Simulation summary

DFT-PBEsol predicts that D022 titanium trialuminide (+2% axial strain in the [110] direction) has a total EPC strength λ of 0.173 and an electron mean free path at 300 K of 13.79 nm. DFT (LDA) gives NaLi2P (space group Fm-3m) a hole eff. mass (directional harmonic avg.) of 0.353 m₀, an isotropic shear modulus μ (Hill approximation) of 33.14 GPa, a Hill Young's modulus E_H of 79.63 GPa, a stiffness matrix element C11 of 79.87 GPa and a stiffness matrix element C12 of 26.74 GPa. DFT-PBE gives Mg2SiO4 (space group Fd-3m) a V/N of 9.8 A^3/atom. In experiments on it, the volume is 9.36 Å³/atom (diffraction). DFT-PBEsol gives hexagonal trilithium phosphide (+1% biaxial strain parallel to (11-20)) a CBM effective mass of 0.29 m₀. PET-MAD-S 1.6 (machine-learned potential) gives 2H-SiC (space group P63mc) (+2.25% shear strain between [0001] and [11-20]) a strain energy of 2.325 meV/atom and a tangential stress of 3.223 GPa. PW91 gives tetragonal ScGaAl2N4 (space group P4mm) (+2% axial strain in the [001] direction) a computed smallest valence-to-conduction band gap at the same k-point of 0.796 eV. DFT (r2SCAN) predicts that CaCN2 (space group R-3m) has a CBM effective mass of 0.60 m₀. PBEsol on HSE06 bands + SOC predicts that trigonal Ga2AlN3 (space group P3m1) has a μ_h in the basal plane at 300 K of 80.37 cm²/Vs, a hole mobility along the c axis at 300 K of 15.09 cm²/Vs, an average hole drift mobility in the plane of strain at 300 K of 80.37 cm²/Vs and a μ_p normal to the strained plane at 300 K of 15.09 cm²/Vs. DFT-PBEsol predicts that cubic HfPd2Li (space group Fm-3m) has a V/N of 15.6 A^3/atom. PET-OMAD-S (machine-learned potential) predicts that tetragonal Ga2AlSb3 (space group I-4m2) has a lattice thermal conductivity at 300 K, averaged over x, y and z of 27.94 W/(m K), a lattice contribution to the thermal conductivity normal to the c axis at 300 K of 29.85 W/(m K) and an orientation-averaged phonon thermal conductivity at 300 K for isotopically pure material of 28.47 W/(m K). PET-OMat-S (machine-learned potential) predicts that hcp elemental cadmium (space group P6_3/mmc) (at 4 GPa) has a V/N of 20.9 A^3/atom. In experiments on Cd (P63/mmc) at ambient pressure, the volume is 21.59 Å³/atom (diffraction). HSE06@PBE gives zinc-blende boron monophosphide (space group F-43m) (+1% axial strain in the [111] direction) a computed band-gap energy of 1.93 eV. When unstrained BP (F-43m) is measured, the band gap is 2.1 eV. DFT-PBEsol gives hexagonal Zr2RuC (space group P6_3/mmc) (remark: without LO-TO splitting) an ω_max(Γ) of 535 1/cm. DFT-PBEsol predicts that trigonal TaMoC2 (space group P-3m1) has a compression modulus of 335 GPa. WC gives Pt2Si (space group I4/mmm) (+2.25% shear strain between [100] and [001]) a D(E) averaged from about 0.2 eV below to about 0.2 eV above E_F of 0.249 states/eV per atom and a mean Fermi speed of 10.48 10⁵ m/s. PET-OMat-S (machine-learned potential) predicts that InGaN2 (space group R-3m) (-1% biaxial strain in the (0001) plane) has a V/N of 11.2 A^3/atom.